| crystal | space group | system | method | result | experiment |
|---|---|---|---|---|---|
| trigonal Cu2GaAlO4 | P-3m1 | uniaxial strain ε = +0.5% along [11-20] | revTPSS | computed band gap 1.34 eV | unstrained CuAl0.5Ga0.5O2 (alloy, R-3m): band gap = 2.84 eV (optical absorption) |
| orthorhombic TlGaPAs | Pmm2 | constrained to the TlInPAs lattice | PET-OMat-S (machine-learned potential) | bulk modulus 29 GPa | - |